Q: What does r2SCAN meta-GGA give for Zn3Sc2N4 [R-3m]?
A: The V/N is 11.4 Å3/atom.

Task: estimate the r2SCAN+U result for CaNiMoO6 [P-1].
Answer: V/N 12.5 Å3/atom

Q: What does r2SCAN meta-GGA give for K4CdP2 [R-3m]?
A: The V/N is 36.0 Å3/atom.

Task: estimate the r2SCAN meta-GGA result for Fe₇Sn [Im-3m].
Answer: V/N 12.8 Å3/atom

Task: estimate the r2SCAN+rVV10 result for titanium sesquisulfide [C2/m].
Answer: V/N 17.3 Å3/atom

Task: estimate the r2SCAN+rVV10 result for Ni2Ir2S5 [P-1].
Answer: V/N 15.2 Å3/atom

Task: estimate the r2SCAN meta-GGA result for La12Ni7 [Im-3].
Answer: V/N 26.6 Å3/atom

Task: estimate the r2SCAN+rVV10 result for TiRu₂O₇ [P2₁2₁2].
Answer: V/N 10.4 Å3/atom

Q: What does r2SCAN+rVV10 give for ScAg3GaBi3 [Pm]?
A: The V/N is 24.0 Å3/atom.

Task: estimate the r2SCAN+rVV10 result for NbCo2CdP3 [Amm2].
Answer: V/N 14.3 Å3/atom

Task: estimate the r2SCAN meta-GGA result for HfTi₂N₄ [R-3m].
Answer: V/N 11.8 Å3/atom

Task: estimate the r2SCAN meta-GGA result for BaTeO₂(SO₄) [P2₁].
Answer: V/N 15.4 Å3/atom

Task: estimate the r2SCAN meta-GGA result for K₂Zn₇Po₄ [P2/m] (without spin polarization).
Answer: V/N 27.9 Å3/atom

Task: estimate the r2SCAN+rVV10 result for TaO₂(CO₂)₂ [C2/m].
Answer: V/N 12.9 Å3/atom

Task: estimate the r2SCAN+rVV10 result for IrP₂O₅ [C2/m].
Answer: V/N 13.1 Å3/atom

Task: estimate the r2SCAN+rVV10 result for La₂MgSnTe₆ [P4/nmm].
Answer: V/N 30.9 Å3/atom

Q: What does r2SCAN+rVV10 give for PtWSe₃ [P312]?
A: The V/N is 20.9 Å3/atom.

Task: estimate the r2SCAN+rVV10 result for PtIn2Se5 [C2/m].
Answer: V/N 25.1 Å3/atom

Q: What does r2SCAN+U give for infinite-layer SrCuO₂ [P4/mmm]?
A: The V/N is 13.2 Å3/atom.

Q: What does r2SCAN meta-GGA give for Ti4Mo2Fe7 [R-3m]?
A: The V/N is 13.6 Å3/atom.

Q: What does r2SCAN+rVV10 give for Cr₂RuS₅ [P6₃/mmc]?
A: The V/N is 18.1 Å3/atom.

Task: estimate the r2SCAN meta-GGA result for MgTaN2 [Pnma] (no spin).
Answer: V/N 10.3 Å3/atom

Task: estimate the r2SCAN meta-GGA result for GaSiBO5 [P21/c].
Answer: V/N 11.6 Å3/atom

Q: What does r2SCAN+rVV10 give for metaboric acid [Pca2₁]?
A: The V/N is 6.8 Å3/atom.
Measurements on HBO2 (P21/c) find a volume of 8.79 Å³/atom (183 K, diffraction).